First-principles data

[PBE+U] In4Fe2O9 (space group Pbam): mean atomic volume = 13.7 A^3/atom
[EAM (force field)] FePtNi₆ (space group P4/mmm), -1.5% biaxial strain in the (001) plane: mean atomic volume = 11.1 A^3/atom
[GW (G0W0@PBE)] cubic BAs (space group F-43m): theoretical minimum vertical band gap = 4.148 eV [experimental value: smallest direct gap 4.12 eV (zinc blende, 300 K, spectroscopic ellipsometry)]
[DFT (PBE)] SnO2 (space group C2/c): mean atomic volume = 16.8 A^3/atom [experimental value: SnO2 (P42/mnm): volume 11.91 Å³/atom (diffraction)]
[PBEsol+D3] Ga₆P₅As (space group P3m1): theoretical minimum vertical band gap = 1.020 eV
[DFT-LDA] In₃AsSb₂ (space group Cc), P1 order with 56% unlike pairs: theoretical E_gap = 0.00 eV
[rSCAN] rutile-type CoF₂: theoretical minimum vertical band gap = 1.517 eV
[SCAN] WCrO₆, two-dimensional crystal (remark: doubtful): valence band maximum below the vacuum level = 9.40 eV
[MS2] TiSiO₄ (space group P2/c), at 8 GPa: mean atomic volume = 9.6 A^3/atom
[PBE0@PBE] Ga₂Al₄AsPSb₄ (space group P3m1), -2.4% biaxial strain in the (0001) plane, other dimensions held: theoretical minimum vertical band gap = 1.485 eV
[PET-OMat-S (machine-learned potential)] LaYO₃ (space group P3m1), at 2.5 GPa: mean atomic volume = 14.9 A^3/atom
[PET-OMat-S (machine-learned potential)] ordered Cd₀.₅Hg₀.₅S₀.₅Te₀.₅ (space group P3m1), -2% biaxial strain in the (0001) plane: mean atomic volume = 30.8 A^3/atom
[r2SCAN meta-GGA] wurtzite GaSb (space group P6₃mc): formation energy per atom = -0.22 eV atom⁻¹ [experimental value: GaSb (F-43m): formation enthalpy -41.9 kJ/mol]
[DFT (PBE)] ordered W₀.₅Mo₀.₅Ru₃ (space group P6̄m2), +2% biaxial strain in the (0001) plane, other dimensions held: density of states N(E) averaged over approximately E_F ± 0.2 eV = 1.049 states/eV per atom
[DFT (PBE)] ordered Hf₀.₅Ti₀.₅Te₂ (space group P3̄m1) (remark: doubtful: it includes the strain energy of another functional's geometry): formation energy per atom = -0.75 eV atom⁻¹
[r2SCAN meta-GGA] Na₂O (space group Pnma), +2% uniaxial strain along [100]: mean atomic volume = 13.0 A^3/atom [experimental value: unstrained Na2O (Fm-3m): volume 14.25 Å³/atom (diffraction)]
[revPBE+D3(BJ)] anti-CdCl2-type Cs2O (space group R-3m), -0.75% biaxial strain in the (0001) plane: theoretical minimum vertical band gap = 1.680 eV [experimental value: unstrained Cs2O (R-3m): smallest direct gap 2.2 eV (powder, 4.2 K, optical absorption)]
[r²SCAN+rVV10] BiSbTe₂ (space group P3m1), -3.6% biaxial strain in the (0001) plane, other dimensions held: theoretical E_gap = 0.00 eV
[DFT (PBE)] InGaAl2N4 (space group Pm), +2% biaxial strain in the (001) plane: mean atomic volume = 12.5 A^3/atom
[HSE06 hybrid DFT] SnZnSSe, sheet, -1% uniaxial strain in its plane, at right angles to a shortest lattice vector (remark: doubtful): valence band maximum below the vacuum level = 5.15 eV
[rev-vdW-DF2] Bi₆Se₂Te₇ (space group C2/m): mean atomic volume = 33.7 A^3/atom
[r2SCAN meta-GGA] fluorite ZrO₂: conduction-band effective mass = 0.85 m_0
[PET-OMAD-S (machine-learned potential)] PbCl2, sheet, -0.5% uniaxial strain along a shortest lattice vector: energy relative to the unstrained structure = 0.067 meV/atom, σ_2D (uniaxial, tensile positive) = -0.082 N/m
[rev-vdW-DF2] GaB₇N₈ (space group Imm2), at 0.5 GPa: theoretical minimum vertical band gap = 1.756 eV